Calculated properties

SrGaAlS4 (P4/nbm)
functional: DFT-r2SCAN
remark: without LO-TO splitting
highest-frequency Γ mode without LO–TO splitting: 488 cm⁻¹

GaAl3AsBi3 (P3m1), on the lattice of GaAl3AsSb3
functional: SCAN+rVV10
near-Fermi-level density of states (DOS, window half-width ≈ 0.2 eV): 0.054 states/eV per atom

YMn2GeSi (I4mm)
functional: DFT-PBEsol
mass per unit volume: 6.382 g cm⁻³
average nearest-neighbor distance: 2.475 angstrom
length of lattice vector a: 3.864 angstrom
lattice parameter c: 10.44 angstrom
average of the 16 shortest interatomic distances from the Y site: 3.127 angstrom

In2GaAsSb2 (P3m1), +0.75% equibiaxial strain in (0001)
functional: DFT-PBEsol
remark: without LO-TO splitting
highest-frequency Γ mode without LO–TO splitting: 209 cm⁻¹

Ti8CuRuRh2 (I4/mmm)
functional: PET-MAD-S 1.6 (machine-learned potential)
remark: without LO-TO splitting
highest-frequency Γ mode without LO–TO splitting: 316 cm⁻¹

LaTeO3F (P-1), uniaxial strain ε = +0.5% along [100]
functional: DFT-PBEsol
remark: without LO-TO splitting
highest-frequency Γ mode without LO–TO splitting: 760 cm⁻¹

Ta2NbWC3 (R3m)
functional: DFT-r2SCAN
length of lattice vector a: 3.106 angstrom
lattice parameter c: 30.25 angstrom
mass per unit volume: 13.30 g cm⁻³
average nearest-neighbor distance: 2.174 angstrom

Sr2Ge3Al (P-6m2)
functional: r2SCAN+SOC
remark: doubtful
near-Fermi-level density of states (DOS, window half-width ≈ 0.2 eV): 0.408 states/eV per atom

B8 baria, uniaxial strain ε = -2.4% along [1-100]
functional: DFT-HSE06
lowest optical phonon frequency at Γ (imaginary shown as negative): 77.87 cm⁻¹

Al4P3Sb (Amm2), -1.2% uniaxial strain along [100]
functional: DFT-PBEsol
remark: doubtful: the gap is so narrow that the bands may be crossed or inverted
calculated bandgap: 0.11 eV

CsEuS2 (P63/mmc)
functional: SevenNet-l3i5 (machine-learned potential)
remark: without LO-TO splitting
highest-frequency Γ mode without LO–TO splitting: 212 cm⁻¹

SnPb4S2Se3 (Imm2)
functional: DFT-HSE06
enthalpy of formation: -0.54 eV atom⁻¹

LuAlTa2O8 (Imm2), lattice fixed to that of ScAlTa2O8
functional: DFT-r2SCAN
average nearest-neighbor distance: 1.943 angstrom
average of the 6 shortest interatomic distances from the Lu site: 2.128 angstrom

cubic magnesium dioxide
functional: BLYP
V/N: 9.9 Å3/atom

delafossite PdCoO2 (R-3m), (0001) plane strained biaxially by +2.4%, remaining dimensions unchanged
functional: vdW-DF2
near-Fermi-level density of states (DOS, window half-width ≈ 0.2 eV): 0.276 states/eV per atom
average Fermi velocity: 3.337 10⁵ m/s
E(ε) − E(0): 13.80 meV/atom
⟨σ∥⟩ (tension positive): 7.766 GPa

SnGeC2 (Cmmm)
functional: DFT-PBEsol
mean high-frequency relative permittivity: 8.708
zero-frequency electronic refractive index (directional average): 2.951

Hf2MoCN2 (Imm2)
functional: SevenNet-l3i5 (machine-learned potential)
V/N: 11.6 Å3/atom

LiTiPdAl (F-43m)
functional: PET-MAD-S 1.6+D3(BJ) (machine-learned potential)
speed of sound (longitudinal, polycrystalline): 6.099 km/s
vt (polycrystal): 3.436 km/s
Debye temperature from elastic wave velocities: 470.6 K

HfTiTe4 (Imm2)
functional: DFT-r2SCAN
remark: doubtful: the cell's symmetry or starting geometry may have kept it from a lower structure
average nearest-neighbor distance: 2.791 angstrom

Ca4Pd4ZnAg (C2/m)
functional: DFT-r2SCAN
near-Fermi-level density of states (DOS, window half-width ≈ 0.2 eV): 0.367 states/eV per atom

GeClBr (Pnma)
functional: rVV10
calculated bandgap: 2.70 eV

Ca3AlGa2Si2NbO14 (C2)
functional: r2SCAN+D3(BJ)
remark: doubtful: it includes the strain energy of another functional's geometry
enthalpy of formation: -3.04 eV atom⁻¹

ScHf4N4 (I4/m)
functional: PET-OMat-S (machine-learned potential)
elastic constant C44: 116.4 GPa
isotropic Poisson ratio (VRH): 0.239
speed of sound (longitudinal, polycrystalline): 5.619 km/s
vt (polycrystal): 3.291 km/s
Debye temperature from elastic wave velocities: 462.0 K

anti-ThCr2Si2-type Gd2BiO2, -1% equibiaxial strain in (001)
functional: DFT-HSE06
V/N: 20.6 Å3/atom

Hf3PtSe6Te2 (P2/m)
functional: rVV10
calculated bandgap: 0.00 eV

BaSr3Ge2Se8 (Pm)
functional: r2SCANh
calculated bandgap: 2.34 eV

BeAg2Br4 (I-42m)
functional: GFN1-xTB (tight binding)
bulk elastic modulus: 18 GPa

GaAlPSb (Pmm2), +1% biaxial strain in the (010) plane
functional: SCAN0
calculated lowest direct band-gap energy E_dir: 1.698 eV

Ti6HfNb2In3 (Cmmm)
functional: DFT-r2SCAN
V/N: 18.7 Å3/atom

L10 ZnPt (P4/mmm)
functional: DFT-r2SCAN
V/N: 14.2 Å3/atom
experimental value: volume 14.40 Å³/atom (diffraction)

Cd3Al3SbAs2Se3 (Cm)
functional: DFT-r2SCAN
mean bond length at the As site for 4-fold coordination: 2.516 angstrom
mean bond length at the Sb site for 4-fold coordination: 2.685 angstrom

Be2CdZn2Se5 (R3m)
functional: SOGGA11
calculated lowest direct band-gap energy E_dir: 1.622 eV